First-principles data

crystal & symmetry & system & expt. & method & remark & result \\
\hline
Mg3Hf4Zr2 & P-1 & - & - & mBEEF & - & formation energy 0.04 eV per atom \\
Cd$_6$Se$_3$TeS$_2$ & No. 157 & - & - & rSCAN & doubtful: it includes the strain energy of another functional's geometry & formation energy -0.73 eV per atom \\
Cu$_4$FeS$_4$ & No. 121 & - & - & PET-OMat-S (machine-learned potential) & without LO-TO splitting & highest zone-center phonon 329 cm⁻¹ \\
MoRu$_4$Nb & No. 187 & lattice fixed to that of NbW$_4$Mo & - & HISS & - & calculated band gap 0.00 eV \\
InTi$_2$ & No. 194 & - & - & MACE-MPA-0 (machine-learned potential) & without LO-TO splitting & highest zone-center phonon 233 cm⁻¹ \\
TaWGe2 & Pm & - & - & PET-OMat-S (machine-learned potential) & - & volume 16.9 Å³ per atom \\
Bi$_3$AgS$_6$ & No. 2 & - & - & DFT-PBEsol & - & lowest optical phonon at the zone centre (negative if imaginary) 30.02 cm⁻¹ \\
GaAlP$_2$O$_8$ & No. 5 & - & - & HSE06+BSE & - & binding energy of the lowest direct exciton 1.609 eV; energy of the lowest bright exciton 5.649 eV; refractive index at 589 nm with excitons 1.544 \\
Sc4PdNi2Cu & R-3m & - & - & optB86b-vdW & - & density of states within about 0.2 eV of the Fermi level 0.678 states/eV per atom \\
MgCd2PClI2 & Pm & on the lattice of MgCd2AsClI2 & - & DFT-PBEsol & without LO-TO splitting & highest zone-center phonon 347 cm⁻¹ \\
Co$_4$Mn$_3$Ge & No. 139 & under biaxial strain of -0.8% in the (100) plane & - & PBEsol+DMFT & - & largest lasting moment of a d shell in the paramagnet 3.339 μB; largest instantaneous moment of a d shell 3.534 μB \\
bismuth phosphate & No. 63 & at 8 GPa & BiPO4 (P21/c) at ambient pressure: highest zone-centre phonon = 1076 cm⁻¹ (FTIR of powder) & r2SCAN+D4 & without LO-TO splitting & highest zone-center phonon 1100 cm⁻¹ \\
2H delafossite AlAuO$_2$ & - & - & - & DFT-r2SCAN & - & volume 11.1 Å³ per atom \\
Ag3Pt & I4/mmm & - & - & PET-MAD-S 1.6 (machine-learned potential) & without LO-TO splitting & highest zone-center phonon 176 cm⁻¹ \\
AlPdMg$_5$ & No. 123 & - & - & DFT-PBEsol & - & phonon-limited resistivity at 300 K 6.8 μΩ cm \\
ScKSSe & No. 156 & - & - & RPA@r2SCAN & doubtful: it includes the strain energy of another functional's geometry & formation energy -1.84 eV per atom \\
CsNdS2 & P63/mmc & at 1 GPa & - & DFT-PBEsol & - & change in volume -2.285 % \\
BaLaCoSe4 & I4mm & - & - & PBEsol+SOC & - & density of states within about 0.2 eV of the Fermi level 0.526 states/eV per atom \\
Mg$_2$BaP$_2$O$_8$ & No. 147 & lattice fixed to that of SrMg$_2$P$_2$O$_8$ & - & DFT-PBEsol & - & calculated band gap 5.09 eV \\
2H-silicon carbide & No. 186 & [0001] axis strained uniaxially by -3% & unstrained SiC (2H, P63mc): band gap = 3.2 eV & DFT-HSE06 & - & calculated band gap 3.27 eV \\
TlCu3S2 & P-3m1 & - & - & PET-OMAD-S (machine-learned potential) & without LO-TO splitting & highest zone-center phonon 426 cm⁻¹ \\
Ni$_3$Nb & No. 59 & uniaxial [010] strain of +2%, laterally clamped & - & PET-OMAD-S (machine-learned potential) & - & lowest optical phonon at the zone centre (negative if imaginary) 142.2 cm⁻¹ \\
kotulskite (PdTe) & P63/mmc & -0.5% biaxial strain in the (0001) plane & - & N12 & without LO-TO splitting & highest zone-center phonon 183 cm⁻¹ \\
Al$_2$Au$_2$S$_3$Se & No. 5 & - & - & DFT-r2SCAN & - & volume 21.9 Å³ per atom \\
Zr$_2$Pd & No. 140 & - & Zr2Pd (I4/mmm): volume = 19.87 Å³/atom (diffraction) & DFT-PBEsol & - & volume 19.5 Å³ per atom \\
Si4GeSn3 & P2 & - & - & DFT-r2SCAN & - & lattice constant a 5.867 Å; lattice constant b 5.922 Å; lattice constant c 5.879 Å; density 4.399 g/cm³; mean distance to the nearest neighbour 2.488 Å; β of the conventional cell 90.36 ° \\
chalcopyrite cadmium tin arsenide & No. 122 & under biaxial strain of -1% in the (100) plane & - & PET-OMat-S (machine-learned potential) & without LO-TO splitting & highest zone-center phonon 213 cm⁻¹ \\
MgRb$_4$P$_2$ & No. 166 & lattice fixed to that of Rb$_4$CdP$_2$ & - & DFT-HSE06 & - & calculated smallest direct gap 1.208 eV \\
Mg$_4$Rb$_2$KCsP$_4$ & No. 107 & - & - & DFT-r2SCAN & without LO-TO splitting & highest zone-center phonon 340 cm⁻¹ \\
RuMo$_2$Nb$_3$ & No. 123 & - & - & DFT-PBEsol & - & bulk modulus 240 GPa \\
dinickel boride & No. 189 & - & - & DFT-PBEsol & - & lowest optical phonon at the zone centre (negative if imaginary) 35.80 cm⁻¹ \\
Sr2Ca2Zn2P2BiSb & Cm & - & - & DFT-r2SCAN & - & hole mass (harmonic mean over directions) 0.324 m_e \\